Simulation summary

Task: estimate the HSE06 hybrid DFT result for CuHgInTe3 (space group Cm, No. 8).
Answer: calculated smallest direct gap 0.525 eV

Q: What does r2SCAN meta-GGA give for CaSnS2 (space group P4/mmm, No. 123)?
A: The bulk modulus K is 60 GPa.

Task: estimate the r2SCAN meta-GGA result for the Mn4FePtNi4 (110) surface (space group P4/m, No. 83) (9.4 Å film).
Answer: work function 3.91 eV

Task: estimate the DFT (PBEsol) result for the (0001) surface of CaIrO3 (space group R-3) (4.8 Å film).
Answer: magnetic moment per atom 0.19 μB/atom

Q: What does optB88-vdW give for In_Sn in Pb3SnSe2Te2 (space group P4mm, No. 99) (1 in 4)?
A: The calculated occupied-unoccupied gap is 0.000 eV.

Task: estimate the optPBE-vdW result for La2Cu4As2P (space group C2221, No. 20) (remark: doubtful: it includes the strain energy of another functional's geometry).
Answer: enthalpy of formation -0.61 eV/atom

Q: What does BEEF-vdW give for La2W3O12 (space group C2/c, No. 15)?
A: The absorption edge at α = 10 μm⁻¹ is 4.112 eV, the optical reflectivity at a wavelength of 589 nm is 14.42 %, the real part of the complex refractive index at 589 nm is 2.224, the imaginary part of the refractive index at 589 nm is 0.000, the real part of the complex refractive index at 193 nm is 1.962 and the imaginary part of the refractive index at 193 nm is 0.976.

Q: What does r²SCAN+SOC give for a neutral La vacancy in La2PtAl3 (space group R-3m) (24-atom cell)?
A: The N(E) within ~0.4 eV of EF is 0.562 states/eV per atom.

Task: estimate the DFT-LDA result for the (001) surface of Hf3Nb2C3N2 (space group I4/mmm) (11.3 Å film).
Answer: work function 3.77 eV

Q: What does DFT (PBEsol) give for neutral Y_K (site 1 of 2) in K2YSbS4 (space group P2/m, No. 10) (32-atom cell) (remark: doubtful: the moment doesn't fit the electron count, so bands are partly filled on this k-mesh)?
A: The total spin magnetic moment of the cell is 0.663 μ_B and the largest atomic spin magnetic moment is 0.192 μ_B.

Task: estimate the HISS+SOC result for a neutral Hg-on-Cd antisite in CdHg2S3 (space group Cm) (30-atom cell).
Answer: calculated largest gap near EF 1.295 eV and calculated occupied-unoccupied gap 1.295 eV

Q: What does MS-B86bl give for the (001) surface of Hf2Zr2C3 (space group P-1) (16.8 Å film)?
A: The work function is 2.89 eV.

Q: What does HSE06 hybrid DFT give for FeRuP2 (space group C2, No. 5)?
A: The N(E) within ~0.4 eV of EF is 0.291 states/eV per atom and the mixing enthalpy with respect to Immm RuP and Immm FeP is 36.55 meV per atom.

Q: What does DFT (PBEsol) give for the CrAu8Ag2 (010) surface (space group P-1, No. 2) (9.8 Å film) (remark: not the ground state)?
A: The calculated electronic band gap is 0.00 eV.

Q: What does r2SCAN meta-GGA give for As substituting for Ge in Ni2GeO4 (space group Fd-3m) (1 in 4)?
A: The total spin magnetic moment of the cell is 15.04 μ_B and the largest atomic spin magnetic moment is 1.656 μ_B.

Q: What does PET-OMat-S (machine-learned potential) give for HgIn4As4Se (space group R3m)?
A: The elastic tensor component C44 is 20.36 GPa and the νH is 0.288.

Task: estimate the M06-HF result for NbOBr3 (space group P-421m, No. 113).
Answer: calculated largest gap near EF 8.870 eV and calculated occupied-unoccupied gap 8.870 eV

Q: What does PBEsol+SOC give for the Rh2Co3 (10-11) surface (space group R-3m, No. 166) (4.5 Å film) (remark: doubtful: it includes the strain energy of another functional's geometry)?
A: The surface energy per unit area is 2.62 J/m².

Task: estimate the DFT (PBEsol) result for Au substituting for Ag in Pd3AgZn (space group C2/m) (1 in 6).
Answer: N(E) within ~0.4 eV of EF 0.501 states/eV per atom

Q: What does DFT-LDA give for Zn_Cu in Cu2CdGeS2Se2 (space group C2, No. 5) (1 in 8)?
A: The calculated occupied-unoccupied gap is 0.000 eV.

Q: What does DFT (PBEsol) give for Cs2TiF4Cl2 (space group C2/m, No. 12)?
A: The calculated largest gap near EF is 3.423 eV and the calculated occupied-unoccupied gap is 3.423 eV.

Q: What does DFT (PBEsol) give for Ti_Pt in Pt2B (space group P63/mmc, No. 194) (1 in 16)?
A: The substitution energy is -1.22 eV.

Q: What does r2SCAN meta-GGA give for the Sc2In2GaN5 (010) surface (space group Immm, No. 71) (9.1 Å film)?
A: The surface energy per unit area is 1.03 J/m².

Q: What does r²SCAN+rVV10 give for MoWO6 (space group P-1, No. 2)?
A: The atomic volume is 12.3 Å3/atom.

Q: What does DFT-LDA give for an isolated sheet of Ga6Se5S (space group Cm, No. 8) (1 layer) (remark: doubtful: it includes the strain energy of another functional's geometry)?
A: The enthalpy of formation is -0.55 eV/atom.

Task: estimate the r2SCAN meta-GGA result for Cu2FeAlO4 (space group P-3m1, No. 164).
Answer: largest atomic spin magnetic moment 4.003 μ_B

Q: What does PBEsol+U give for Hf4Fe2PdPtSb4 (space group I-4, No. 82)?
A: The reciprocal of the direction-averaged inverse hole effective mass is 1.144 m_e.

Task: estimate the HSE06 hybrid DFT result for the BaRh4Sn6 (001) surface (space group I-42m, No. 121) (9.6 Å film) (remark: doubtful: it includes the strain energy of another functional's geometry).
Answer: surface energy per unit area 1.02 J/m²

Task: estimate the HSE06 hybrid DFT result for neutral V_Pt in PtAl3 (space group Cmcm, No. 63) (32-atom cell, Al-rich) (remark: doubtful: it includes the strain energy of another functional's geometry).
Answer: energy of formation 1.24 eV

Q: What does r2SCAN meta-GGA give for hcp Ba (space group P63/mmc)?
A: The atomic volume is 66.1 Å3/atom.
Experimentally, Ba (Im-3m) has a volume of 62.50 Å³/atom (5 K, diffraction).

Q: What does DFT (PBEsol) give for orthorhombic perovskite BaTiO3?
A: The a-axis length is 3.954 Å, the unit-cell parameter b is 5.655 Å, the unit cell dimension c is 5.672 Å, the density is 6.106 g/cc, the ⟨dNN⟩ is 2.072 Å and the mean Ba–neighbor distance (12 nearest neighbors) is 2.821 Å.
As measured, it has a = 3.99, b = 5.669, c = 5.682 Å (diffraction, on the paper's own axes). As measured, BaTiO3 (phase not stated) has a density of 5.9 g/cm³ (described as isotropic).

Task: estimate the r2SCAN meta-GGA result for neutral V_Ga in Hf5Ga2C3 (space group C2/m, No. 12) (30-atom cell).
Answer: average outward breathing displacement of the defect's nearest neighbours -0.003 Å and maximum host-atom displacement 0.065 Å